Calculations on Ag7Ga2 (P-3m1) (+2% uniaxial strain along [0001]) with HSE06 yield a calculated band gap of 0.0 eV.

Calculations on C18H4Cl4As4S4 (P-1, #2) (at 0.5 gigapascals) with PBEsol+D3(BJ) yield a calculated band gap of 0.8 eV.

With HSE06, we obtain for PtRe2Se2Te4 (P-6m2, #187) a calculated band gap of 0.0 eV.

With HSE06+D3(BJ), we obtain for S6SnTaTi (R3, #146) ((0001) plane strained biaxially by +1.6%) a calculated band gap of 0.0 eV.

With vdW-DF-cx, we obtain for 4H-GaSe (shear strain of +3.6% between the [11-20] and [0001] directions) a calculated band gap of 1.1 eV. When GaSe (P63mc) is measured, the band gap is 3.5 eV (film, 1 layer, 77 K, scanning tunnelling spectroscopy).

Calculations on Ru2FeAl (Fm-3m) (-1.6% biaxial strain in the (110) plane) with PBEsol+DMFT (remark: not the ground state) yield a calculated band gap of 0.0 eV.

With LDA, we obtain for AuF6Li3 (R3, #146) (remark: doubtful: a missing or small moment may come from starting with too little spin, or none) a calculated band gap of 0.0 eV.

Calculations on PdRu3Sc4 (P4/mmm, #123) with revTPSS yield a calculated band gap of 0.0 eV.

Calculations on InPt2Y2 (P4/mbm, #127) with r2SCAN+SOC yield a calculated band gap of 0.0 eV.

With LDA, we obtain for C6H8N8O8 (C2/m, #12) a calculated band gap of 1.1 eV.

Calculations on CN4Si2 (Aea2, #41) (+1% strain along [010], no Poisson relaxation) with DD-RSH-CAM yield a calculated band gap of 7.4 eV.

With HSE06, we obtain for C8MoNb4Si3 (P3m1, #156) a calculated band gap of 0.0 eV.